DFT results

Task: estimate the PET-MAD-S 1.6 (machine-learned potential) result for In substituting for Sn in SnSi3C2Ge2 in P3m1 (1 in 4).
Answer: substitution energy -0.2 eV

As measured, bulk AlAs (zincblende, F-43m) has a smallest direct gap of 3.03 eV (300 K, excitonic gap, high impurity content, photoluminescence).
Task: estimate the GGA-PBE result for a (10-10)-oriented surface of wurtzite AlAs in P6_3mc, hexagonal (14.0 Å film).
Answer: theoretical smallest direct gap 1.607 eV

Q: What does GGA-PBEsol give for substitutional Te on the Sb site (Te_Sb) (next to 1 Al and 3 B) in AlBSb2 in P3m1, trigonal (1 in 18)?
A: The substitution energy is 0.8 eV.

Task: estimate the r²SCAN result for a (10-10)-oriented surface of ReNbSi in P-62m, hexagonal (5.9 Å film).
Answer: work function 4.5 eV

Task: estimate the DFT-LDA result for substitutional Si on the Ga site (Si_Ga) in GaBP2 in P3m1, trigonal (1 in 9).
Answer: theoretical widest gap near the Fermi level 0.421 eV and theoretical gap between filled and empty levels 0.000 eV

Q: What does WC give for Sr2TeSe in P4/mmm?
A: The volume is 33 Å³ per atom.

Q: What does GGA-PBE give for a neutral interstitial H atom (H_i) in ZrHfSi2O8 in I-4m2, tetragonal (36-atom cell) (remark: doubtful: differences from other cells or methods may come from unequal k-meshes, smearings or other settings)?
A: The largest spin moment on one atom is 0.247 μB.

Task: estimate the DFT-LDA result for a (100)-oriented surface of V3B2 in P4/mbm, tetragonal (11.5 Å film).
Answer: work function 4.5 eV

Task: estimate the GGA-PBEsol result for Mn2Fe3Pt3Ni4 in Pm.
Answer: magnetic moment 1.4 μB per atom

Task: estimate the revTPSS result for AlGaNAs in Pmc2_1, orthorhombic.
Answer: density of states within about 0.4 eV of the Fermi level 0.032 states/eV per atom

Task: estimate the r²SCAN result for Au2Rb3Cs3Ge8 in Pmm2, orthorhombic (remark: doubtful: it includes the strain energy of another functional's geometry).
Answer: energy of mixing from Rb3AuGe4 and Cs3AuGe4 in the Pmmn structure 5.786 meV/atom

Task: estimate the GGA-PBE result for a neutral P vacancy in LiFeP in P4/nmm (24-atom cell).
Answer: density of states within about 0.4 eV of the Fermi level 0.509 states/eV per atom, spin polarisation near the Fermi level -27.35 %, net spin moment of the cell 5.62 μB and largest spin moment on one atom 1.733 μB

Task: estimate the PET-OMat-S (machine-learned potential) result for Y2Re4SiGeC2 in Amm2.
Answer: shear modulus (Hill average) 71.43 GPa, Young's modulus (Hill average) 191.3 GPa, highest zone-centre vibration of the computed cell 865.3 cm⁻¹, Poisson's ratio (Hill average) 0.339, longitudinal speed of sound in a polycrystal 5.194 km/s and transverse speed of sound in a polycrystal 2.564 km/s

Task: estimate the GFN1-xTB (tight binding) result for Ga4As3P in P-43m, cubic.
Answer: longitudinal speed of sound in a polycrystal 4.610 km/s, transverse speed of sound in a polycrystal 2.501 km/s and elastic Debye temperature 289.6 K

Task: estimate the BLYP result for a (001)-oriented surface of niningerite (MgS) (7.8 Å film).
Answer: ionization energy 5.1 eV

Task: estimate the rev-vdW-DF2 result for a sheet of FeCoTe2 in P-4m2 (3 layers) (remark: doubtful).
Answer: cleavage energy 0.5 J/m²

Task: estimate the GGA-PBEsol result for zinc-blende SiGe in F-43m, cubic.
Answer: energy of mixing from Si and Ge in the Fd-3m structure 25.02 meV/atom

Task: estimate the PBE+D3(BJ) result for a free-standing 2D crystal of GaGeTe in R-3m, rhombohedral (2 layers).
Answer: electron affinity 4.1 eV

Q: What does r²SCAN give for a (010)-oriented surface of orthorhombic PbCsBr3 in Pnma, orthorhombic (9.1 Å film)?
A: The electron affinity is 2.5 eV.

Task: estimate the DFT-LDA result for a (100)-oriented surface of AuLaSb2 in P4/nmm, tetragonal (8.8 Å film).
Answer: work function 3.9 eV

Task: estimate the GGA-PBEsol result for InAlO3 in R32.
Answer: theoretical band gap 2.2 eV

Q: What does GGA-PBE give for a (110)-oriented surface of PdNiSi in F-43m, cubic (7.8 Å film)?
A: The mean distance to the nearest neighbour is 2.352 Å, the distance between the film's outermost nuclei is 5.917 Å and the shortest distance between two atoms is 2.320 Å.

Q: What does GGA-PBE give for neutral interstitial Zr (Zr_i) in ZrHf3O8 in Amm2, orthorhombic (24-atom cell)?
A: The largest shift of a host atom is 0.201 Å.

Q: What does GGA-PBE give for AlInN2 in P-4m2?
A: The highest zone-centre vibration of the computed cell is 631.9 cm⁻¹.

Q: What does GGA-PBE give for substitutional Bi on the Te site (Bi_Te) (next to 2 Pt and 1 Zr) in a sheet of PtZrSe2Te2 (12.5% Bi)?
A: The height between the outermost atoms is 3.537 Å, the mean distance from the doped site to its 3 nearest neighbours is 2.886 Å and the change in area per atom is 0.656 %.

When InGaO3 (C2/m) is measured, the band gap is 3.3 eV (β-Ga2O3 type, approximate).
Task: estimate the GGA-PBE result for monoclinic InGaO3 in C2/m.
Answer: theoretical widest gap near the Fermi level 1.455 eV and theoretical gap between filled and empty levels 1.455 eV

Q: What does r2SCAN+rVV10 give for Ag substituting for Ni (site 2 of 3) in Ni3PtSi4 in Pm (1 in 12)?
A: The substitution energy is 2.7 eV.

Task: estimate the rev-vdW-DF2 result for a free-standing 2D crystal of MoWTe4 in Pmma, orthorhombic (1 layer).
Answer: cleavage energy 0.4 J/m²

Measurements on CoSbS (Pmn21) find a volume of 17.15 Å³/atom (diffraction).
Task: estimate the SevenNet-l3i5 (machine-learned potential) result for CoSbS in P2_13, cubic.
Answer: volume 17 Å³ per atom

Q: What does GGA-PBE give for a neutral Mn-on-Te antisite (Mn_Te) (site 3 of 5) in Zn4MnTe5 in Cm, monoclinic (30-atom cell)?
A: The net spin moment of the cell is 18 μB and the largest spin moment on one atom is 4.171 μB.

Experimentally, bulk GaN (wurtzite, P63mc) has a band gap of 3.4 eV (at Γ).
Q: What does PBE0@PBE give for the (10-10) surface of wurtzite GaN in P63mc (11.2 Å film)?
A: The theoretical smallest direct gap is 3.304 eV.

Q: What does DFT-LDA give for a free-standing 2D crystal of PtSnS2Se2 in Pm, monoclinic (1 layer) (remark: doubtful)?
A: The ionization energy is 5.6 eV.